Simulation summary

K2Na2Nb2Nd4O13 (C2/c, #15)
functional: r²SCAN
remark: 4f levels left out
calculated band gap: 4.4 eV

BaPd3Si (Imma, #74)
functional: r²SCAN
volume: 21 Å³/atom

GeMgSb2 (I-42d, #122), (1 1 0) slab
functional: RPBE
remark: on (110), C next to Mg, O to Mg and Sb
barrier to splitting adsorbed CO2 in RPBE: 1.35 eV
transition-state energy for splitting CO2 in RPBE: 1.25 eV
energy of CO2's fragments side by side in RPBE: 0.55 eV

Ag2Te (Fd-3m, #227)
functional: r²SCAN+rVV10
energy of formation: 0.1 eV/atom
expt.: Ag2Te (P21/c): formation enthalpy = -37.22 kJ/mol (tabulated standard enthalpy of formation)

GePt31S32 (Cm, #8)
functional: r²SCANh
energy of formation: -0.6 eV/atom

IrPd4Sb5 (C2/c), (010) surface
functional: r²SCAN
work function: 4.6 eV

GeAs2O7 (P21/c)
functional: r²SCAN
volume: 15 Å³/atom

CuGa3TeS4 (P1)
functional: r²SCAN
density: 4.41 g/cm³
energy above competing phases: 37 meV/atom
cohesive energy: 3.60 eV/atom

H4PdRb2 (P42/mnm, #136), (1 0 1) slab
functional: r²SCAN
ionization energy: 4.2 eV

GeO2 (Pbcn, #60)
functional: r²SCAN
volume: 9 Å³/atom
expt.: GeO2 (P42/mnm): volume = 9.26 Å³/atom (diffraction)

InN5Sc5 (P4/mmm, #123)
functional: PBEsol
bulk modulus: 130 GPa

AlAsO4 (P3121)
functional: r²SCAN
energy of formation: -2.2 eV/atom
expt.: formation enthalpy = -1431.1 kJ/mol (298.15 K)

In17Mo2NbO36Tc (P1, #1)
functional: r²SCAN
shear modulus: 65 GPa
Young's modulus: 173 GPa

AgSeY2 (Cmcm, #63)
functional: r²SCAN
bulk modulus: 76 GPa

AuI (Cmcm, #63)
functional: HSE06+D3
calculated least direct gap: 3.33 eV
calculated band gap with spin-orbit coupling: 2.88 eV
density: 8.58 g/cm³
energy above competing phases: 58 meV/atom
expt.: AuI (P42/ncm): density = 8.25 g/cm³ (293 K, pycnometry)

Ge7Ir8SiSr3 (Amm2, #38)
functional: r²SCAN
density: 10.97 g/cm³
energy above competing phases: 86 meV/atom
cohesive energy: 5.56 eV/atom
states at Fermi level: 0.30 per eV per atom

AgZn2AlTe4 (P-42m)
functional: r²SCAN+rVV10
net moment: 0.0 μB/atom

Be3Te5Zn2 (P21, #4), (1 0 -2) slab
functional: r²SCAN
surface energy: 0.3 J/m2

GaN (P42/mnm, #136)
functional: r²SCAN
binding energy of a hydrogen-like donor: 31.6 meV
orbital radius of a hydrogen-like donor: 23.8 Å
static permittivity that screens a point charge: 9.6

O2Sn (Pbcn, #60)
functional: evGW0
calculated band gap: 3.7 eV
expt.: O2Sn (rutile, P42/mnm): band gap = 3.54 eV (298 K, direct)

monoclinic LaO4Ta (P21/c, #14)
functional: HSEsol
energy of formation: -3.4 eV/atom

Hf3MoN6ScTi (C2, #5)
functional: r²SCAN
energy of formation: -1.7 eV/atom

B4Ga3InO12 (P21/c, #14)
functional: r²SCAN+rVV10
shear modulus: 104 GPa
Young's modulus: 266 GPa

CuLiMg2Na2Te4 (C2/m, #12)
functional: r²SCAN+rVV10
shear modulus: 17 GPa
Young's modulus: 43 GPa

AgBa2Cu3 (Imm2, #44)
functional: r²SCAN
energy of formation: -0.1 eV/atom

Cu2S (P43212), element: Cu, temperature: 600, vacancies: 0
functional: PET-MAD corrected by r²SCAN, by classical dynamics
log tracer diffusion coefficient of Cu (or its upper limit) at 600 K in the perfect crystal: -4.99 log₁₀ of cm²/s
log10 of Cu's ionic conductivity (or its upper limit) at 600 K in the perfect crystal, in dynamics under a potential corrected by DFT: 0.48 S/cm
activation energy of Cu's diffusion in the perfect crystal, in dynamics under a potential corrected by DFT: 0.19 eV

monoclinic O4WZn
functional: r²SCAN+rVV10
energy of formation: -2.2 eV/atom
expt.: formation enthalpy = -294.6 kcal/mol (sanmartinite, 298 K)

BaMo2O8Rb2 (R-3m, #166)
functional: r²SCAN+rVV10
shear modulus: 17 GPa
Young's modulus: 46 GPa

Ca2Os3Zn (P63/mmc, #194)
functional: LDA
shear modulus: 50 GPa
Young's modulus: 137 GPa

Ca6Cr5FeO24 (I-4m2, #119)
functional: r²SCAN+U
energy of formation: -2.3 eV/atom

CsN8Sc4Zr3 (P-6m2, #187), (0001) slab
functional: r²SCAN+rVV10
surface energy: 0.3 J/m2

CSi (Pbam, #55)
functional: r²SCAN
energy of formation: -0.3 eV/atom
expt.: CSi (phase not stated): formation enthalpy = -65.3 kJ/mol (298 K, marked uncertain)